Computed values

[vdW-DF-cx] β-BaCu2S2, +1.5% [110] uniaxial strain, lateral dimensions fixed: lowest ω_opt(Γ) (< 0 if imaginary) = 77.57 cm^-1
[PBEsol+D3(BJ)] AgCNO (space group P21/m, No. 11), at 1.5 gigapascals: atomic volume = 12.5 Å³ per atom [measured: AgCNO (P21/m) at ambient pressure: volume = 14.89 Å³/atom (diffraction)]
[LDA] Cu2SnZr (space group P63/mmc, No. 194) (remark: doubtful: it includes the strain energy of another functional's geometry): E_f = -0.34 eV atom⁻¹
[PET-OMat-S (machine-learned potential)] ordered Mg0.4Cd0.4Zn0.2Te (space group Imm2, No. 44): atomic volume = 34.2 Å³ per atom
[GGA-PBEsol] Hf3W (space group Immm, No. 71): E_f = 0.09 eV atom⁻¹
[HSE] C3NV2Zr2 (space group R-3m, No. 166): theoretical VBM–CBM gap = 0.00 eV
[HSE] Ba4TeSI2 (space group P2/m): theoretical VBM–CBM gap = 0.00 eV
[GFN1-xTB (tight binding)] wurtzite AlAs, under uniaxial strain of +2% in the [0001] direction: atomic volume = 21.9 Å³ per atom [measured: unstrained AlAs (F-43m): volume = 22.67 Å³/atom (diffraction)]